{"compound": "K5GdO4", "space_group": "Pmmn, no. 59", "system": "compare: mixture", "method": "BEEF-vdW", "energy of formation ΔE_f at the BEEF-vdW level [eV per atom]": -1.747, "BEEF-vdW ensemble spread in E_form [eV per atom]": 0.250, "ensemble error estimate for the energy with respect to the mixture of competing phases [meV/atom]": 31, "ensemble probability of stability against decomposition into its competing phases [%]": 56}
{"compound": "La2PdAu(001) slab", "space_group": "P21/m, no. 11", "method": "r²SCAN", "work function φ [eV]": 2.6}
{"compound": "Si: silicon with 1 Ni, 1 P and 2 H added, and 2 Si removed, structure 12856c", "method": "Our DFT code (PBEsol)", "E − E_initial [eV]": -0.30}
{"compound": "CsK2NaV2O6F2", "space_group": "P-3m1, no. 164", "method": "r²SCAN", "mean atomic volume [Å^3/atom]": 17}
{"compound": "Sm2PtGe3", "space_group": "Pmm2, no. 25", "method": "r²SCAN", "formation energy [eV per atom]": -1.0}
{"compound": "CsAlSe2", "space_group": "C2/c, no. 15", "system": "neutral Al vacancy defect", "method": "r²SCAN", "net moment change per monovacancy (ΔM_vac) [μB]": 1}
{"compound": "Rb3Cd2Br2F5", "space_group": "I4/mmm", "method": "r²SCAN", "net magnetic moment μ [μB per atom]": 0.0}
{"compound": "calcium metaborate-I", "system": "neutral Ca vacancy defect", "method": "r²SCAN", "net moment change per monovacancy (ΔM_vac) [μB]": 2}
{"compound": "EuCd2P2", "space_group": "P-3m1, no. 164", "method": "r²SCAN", "calculated band gap E_g [eV]": 0.0, "experimental value": "band gap 1.23 eV (4 K, infrared transmission edge)"}
{"compound": "LiBO2 (lithium metaborate)", "space_group": "Pna21, no. 33", "method": "r²SCAN", "density ρ [g cm⁻³]": 2.88, "E_compound − E_competing phases [meV/atom]": -27, "E_coh per atom [eV per atom]": 5.93, "experimental value": "LiBO2 (P21/c): density 2.18 g/cm³"}
{"compound": "Li2Ce4N4S3", "space_group": "I4/mmm, no. 139", "method": "r²SCAN+rVV10", "formation energy [eV per atom]": -1.8}
{"compound": "PtAl12(171) slab", "space_group": "Cmmm, no. 65", "method": "r²SCAN", "specific surface energy [J/m²]": 1.0}
{"compound": "MgBi", "space_group": "P4/nmm, no. 129", "method": "a learned potential, on a structure that the potential relaxed and DFT didn't", "volume of the MLFF-optimized structure without DFT optimization [Å^3/atom]": 26.76, "MLFF formation energy E_form of the MLFF-optimised structure without DFT re-optimisation [eV per atom]": -0.139, "machine-learned force field energy above the hull of competing phases (MLFF-optimised geometry, not optimised by DFT) [meV/atom]": 127}
{"compound": "LiIr3", "space_group": "P-6m2, no. 187", "method": "GGA-PBE", "net magnetic moment μ [μB per atom]": 0.0}
{"compound": "2:1 CN:Sb mixed monolayer on the silicon face of cubic (3C) SiC(111) strained by −1.5%", "method": "HSE", "depth of the valence band maximum below the vacuum level [eV]": 9.64, "electron affinity energy [eV]": 7.51}
{"compound": "Ba2CuO2I", "space_group": "C2/m, no. 12", "method": "r²SCAN+rVV10", "formation energy [eV per atom]": -2.1}
{"compound": "AcRhSi", "space_group": "P213", "system": "(100) surface", "method": "r²SCAN", "work function φ [eV]": 3.2}
{"compound": "MgI2 (magnesium iodide)", "space_group": "P-3m1, no. 164", "method": "r²SCAN+rVV10", "calculated monolayer E_g,dir − E_g [eV]": 0.00, "monolayer ionization potential [eV]": 5.12, "vacuum-level shift from one side of a freestanding layer to the other [eV]": 2.65, "calculated bandgap difference ΔE_g (isolated layer minus bulk crystal) [eV]": 0.30, "net magnetic moment per unit area of a freestanding monolayer [μB per nm²]": 0}
{"compound": "RuIr2Zn(112) slab", "space_group": "I-4m2, no. 119", "method": "learned potential, on a structure that it relaxed and DFT didn't", "N adsorption energy from a machine-learned potential (structure relaxed with the same potential) [eV]": -0.56, "O adsorption energy from a machine-learned potential (structure relaxed with the same potential) [eV]": 0.36, "MLIP adsorption energy difference (N minus O) at MLIP-optimized geometries [eV]": -0.92}
{"compound": "Rh4B", "space_group": "Pm-3m, no. 221", "method": "GGA-PBE", "net magnetic moment μ [μB per atom]": 0.2}
{"compound": "NV⁻ in strained 3C-SiC (back-site Ge, ε = (+0.5, +0.5, 0)%)", "method": "VASP (PBE)", "spin-Hamiltonian parameter D [MHz]": 1600, "isotropic ¹³C hyperfine coupling constant A_iso at C1 [MHz]": 49.3, "electron–nuclear dipolar coupling b for the ¹³C nucleus at C1 [MHz]": 22.7}
{"compound": "CaHoAl6", "space_group": "P-6m2, no. 187", "method": "r²SCAN", "formation energy [eV per atom]": -0.3}
{"compound": "Y2O2S (yttrium oxysulfide)", "space_group": "Immm, no. 71", "method": "r²SCAN", "density ρ [g cm⁻³]": 4.15, "E_compound − E_competing phases [meV/atom]": 79, "E_coh per atom [eV per atom]": 6.81, "experimental value": "Y2O2S (P-3m1): density 4.86 g/cm³"}
{"compound": "ThSn", "space_group": "Fm-3m, no. 225", "method": "GGA-PBE", "formation energy [eV per atom]": -0.5}
{"compound": "Na2CdCl4", "space_group": "Pbam", "method": "r²SCAN+rVV10", "mean atomic volume [Å^3/atom]": 23}
{"compound": "cubic antiperovskite Ca3SnO(110) slab", "method": "GGA-PBE", "work function φ [eV]": 1.9}
{"compound": "Cs2CdO2", "space_group": "I4/mmm", "method": "DD-r²SCANH with spin-orbit coupling", "smallest vertical gap relative to the band gap E_g, both from DD-r2SCANH [eV]": 0.04}
{"compound": "LiPr2Ni2", "space_group": "P4/mbm, no. 127", "method": "r²SCAN", "density ρ [g cm⁻³]": 6.18, "E_compound − E_competing phases [meV/atom]": 42, "electronic density of states at the Fermi level N(E_F) [per eV per atom]": 0.75}
{"compound": "LiAlSnO4", "space_group": "Imma", "system": "(011) surface", "method": "r²SCAN", "remark": "may be polar", "specific surface energy [J/m²]": 1.4}
{"compound": "RbIF4", "space_group": "I4/mcm, no. 140", "method": "HSE", "calculated band gap E_g [eV]": 4.5}
{"compound": "USn2Sb", "space_group": "P4/mmm, no. 123", "method": "r²SCAN", "formation energy [eV per atom]": -0.3}
{"compound": "LaRe4Si2(010) slab", "space_group": "Cmmm, no. 65", "system": "terminated at a different atomic plane", "method": "GGA-PBE", "specific surface energy [J/m²]": 1.6}